Simulation summary

With DFT-LDA, we obtain for elemental tin (Sn) in No. 12 (under an applied pressure of 0.5 GPa) a DOS within ~0.4 eV of EF of 0.467 states/eV per atom.
Calculations on InB5N6 in P-6m2 with GGA-PBE (remark: doubtful) yield a DOS within ~0.4 eV of EF of 0.072 states/eV per atom.
With GGA-PBE, we obtain for HgSi4 in Fmmm a DOS within ~0.4 eV of EF of 0.334 states/eV per atom.
With PW91, we obtain for O6 Re1 S1 in No. 139 (under an applied pressure of 7.5 GPa) a DOS within ~0.4 eV of EF of 0.274 states/eV per atom.
Calculations on Hf1 N2 Nb1 in No. 12 with AM05 yield a DOS within ~0.4 eV of EF of 0.333 states/eV per atom.
Calculations on Ge3 Sc2 Te6 in No. 160 (biaxially strained by +1% in the (0001) plane) with DFT-LDA yield a DOS within ~0.4 eV of EF of 0.253 states/eV per atom, a strain energy Es of 1.510 meV/atom and a direction-averaged in-plane stress σip (positive for tension) of 0.856 GPa.
With revPBE, we obtain for simple cubic elemental antimony (remark: doubtful) a DOS within ~0.4 eV of EF of 0.493 states/eV per atom.
Calculations on Nb1 S8 Sn2 W1 in No. 156 with PBE+D3(BJ) (remark: doubtful) yield a DOS within ~0.4 eV of EF of 0.251 states/eV per atom.
Calculations on Bi5 Ga1 In5 P1 in No. 25 with PBE+D3(BJ) (remark: doubtful: the average over energy may be far from the value at the Fermi level itself, and can even change the other way) yield a DOS within ~0.4 eV of EF of 0.338 states/eV per atom.
Calculations on Co3 Ni1 Si8 in No. 12 (+1% strain applied along the [010] axis) with GGA-PBEsol yield a DOS within ~0.4 eV of EF of 0.283 states/eV per atom, a strain energy Es of 0.868 meV/atom and a uniaxial tensile stress (negative in compression) of 2.219 GPa.
Calculations on Ta3NbCo8 in R3m (spins ferromagnetic) with r²SCAN yield a DOS within ~0.4 eV of EF of 0.994 states/eV per atom, a degree of spin polarisation around EF of 1.21 % and a largest local magnetic moment (spin contribution) of 1.474 μ_B.
With GGA-PBEsol, we obtain for ordered TiGe0.5Si1.5 in No. 13 (biaxially strained by +2% in the (001) plane) a DOS within ~0.4 eV of EF of 0.361 states/eV per atom, a strain energy Es of 9.833 meV/atom and a direction-averaged in-plane stress σip (positive for tension) of 5.686 GPa.
With r²SCAN, we obtain for Fe1 Ni1 in No. 166 a DOS within ~0.4 eV of EF of 1.013 states/eV per atom and a largest local magnetic moment (spin contribution) of 2.447 μ_B. Experimentally, Fe1 Ni1 (alloy, Fm-3m) has an ordered moment of 2.6 μB (for Fe, neutron diffuse scattering).
With rev-vdW-DF2, we obtain for Hf1 Si8 Ti3 Zr4 in No. 6 (biaxially strained by +1.5% in the (001) plane) a DOS within ~0.4 eV of EF of 0.381 states/eV per atom.
Calculations on Hf1 Se8 Ta2 Zr1 in No. 10 (biaxially strained by +1.5% in the (001) plane) with r²SCAN+D3(BJ) yield a DOS within ~0.4 eV of EF of 0.415 states/eV per atom, a strain energy Es of 5.064 meV/atom and a direction-averaged in-plane stress σip (positive for tension) of 2.251 GPa.
Calculations on NbSiC2 in Pm with GGA-PBE yield a DOS within ~0.4 eV of EF of 0.395 states/eV per atom.